First-principles data

wurtzite InN [P63mc], -1.5% biaxial strain in the (11-20) plane
functional: PBE
volume: 16.0 Å^3/atom
experiment: unstrained InN (P63mc): volume = 15.39 Å³/atom (diffraction)

calcite calcium carbonate [R-3c], under 4 GPa
functional: RPBE
volume: 12.5 Å^3/atom
experiment: CaCO3 (R-3c) at ambient pressure: volume = 12.24 Å³/atom (diffraction)

wurtzite indium antimonide [P63mc], (0001) plane strained biaxially by -1.6%
functional: PBE
volume: 35.7 Å^3/atom
experiment: unstrained InSb (F-43m): volume = 33.98 Å³/atom (diffraction)

Hg6S2Se3Te [P3m1]
functional: PBE
volume: 30.8 Å^3/atom